Simulation summary

formula  symmetry  system  measured  theory  remark  result
hexagonal Sc6VTe2  P-62m  -  -  SCAN  -  electronic density of states near the Fermi level (within about 0.2 eV) 0.657 states/eV per atom
hexagonal MoP  P6_3/mmc  under biaxial strain of -1.5% in the (10-10) plane  -  DFT-LDA  -  electronic density of states near the Fermi level (within about 0.2 eV) 0.423 states/eV per atom
YScAs2  P4/mmm  -  -  GGA-PBEsol  -  electronic density of states near the Fermi level (within about 0.2 eV) 0.122 states/eV per atom; polycrystalline shear modulus in the Voigt-Reuss-Hill approximation 54.58 GPa; modulus of elasticity (Hill average) 135.1 GPa; elastic tensor component C11 154.9 GPa; elastic tensor component C12 75.87 GPa; elastic tensor component C13 26.74 GPa
orthorhombic ordered Ta0.5Nb0.5O2  Cmmm  at 3 gigapascals  -  GGA-PBE  -  electronic density of states near the Fermi level (within about 0.2 eV) 0.469 states/eV per atom
orthorhombic La2Co3  Cmce  +3% uniaxial deformation along [100], cell otherwise fixed  unstrained La2Co3 (Cmce): ordered moment = 0.35 μB (powder, for Co, neutron diffraction)  GGA-PBE  -  electronic density of states near the Fermi level (within about 0.2 eV) 1.062 states/eV per atom; spin polarization ratio near the Fermi energy -29.06 %; maximum local spin moment 0.911 μ_B; strain energy 6.387 meV atom⁻¹; uniaxial stress (tension positive) 3.393 GPa
trigonal MnHgPI  P3m1  -  -  GGA-PBE  doubtful  electronic density of states near the Fermi level (within about 0.2 eV) 0.259 states/eV per atom; spin polarization ratio near the Fermi energy 57.04 %
trigonal NbWS2Se2  P3m1  -  -  PBE+D3(BJ)  -  electronic density of states near the Fermi level (within about 0.2 eV) 0.463 states/eV per atom
rhombohedral NiPt  R-3m  -  Ni0.5Pt0.5 (alloy, Fm-3m): ordered moment = 0.28 μB (for Ni, magnetic diffuse neutron scattering)  MS2  -  electronic density of states near the Fermi level (within about 0.2 eV) 0.450 states/eV per atom; ⟨v_F⟩ 6.690 10⁵ m/s; spin polarization ratio near the Fermi energy -18.66 %; maximum local spin moment 1.030 μ_B